According to r2SCAN, ZrNb3Mn8 (Cm) has a bulk modulus B of 98 GPa. At the r2SCAN level, Sc4Pt2Cu (R-3m) shows a bulk modulus B of 111 GPa. At the r2SCAN level, Ca2AgGe2Si (Fmmm) shows a bulk modulus B of 62 GPa. According to r2SCAN+rVV10, AsOF (P2_1) has a bulk modulus B of 13 GPa. At the r2SCAN+rVV10 level, Mg4Se3S (R3m) shows a bulk modulus B of 53 GPa. At the r2SCAN+rVV10 level, CsLiPuCl6 (P-31c) shows a bulk modulus B of 15 GPa. At the r2SCAN level, Sr3ScIn4 (P4/mmm) shows a bulk modulus B of 38 GPa. According to r2SCAN, monoclinic HfO2 (P21/c) has a bulk modulus B of 207 GPa. Measurements on it find a bulk modulus of 195 GPa (X-ray diffraction under pressure). At the r2SCAN level, YB (Pnma) shows a bulk modulus B of 84 GPa. At the r2SCAN level, ScZn2Ge2 (Cmcm) shows a bulk modulus B of 89 GPa. At the r2SCAN level, Tm2O3 (C2/m) shows a bulk modulus B of 172 GPa. Experiment gives it a bulk modulus of 169 GPa (powder, pressure-volume equation of state). At the r2SCAN level, V5Fe4Zn (P4/mmm) shows a bulk modulus B of 122 GPa. According to r2SCAN, olivine Mg2SiO4 has a bulk modulus B of 132 GPa. As measured, it has a bulk modulus of 128.6 GPa (α, olivine, ultrasonic). According to r2SCAN, Y4AsSe3 (Pm-3m) has a bulk modulus B of 85 GPa. At the r2SCAN level, Sc5GeTe4 (I4/m) shows a bulk modulus B of 65 GPa. According to r2SCAN, Ba3Zr2O6 (I4/mmm) has a bulk modulus B of 100 GPa.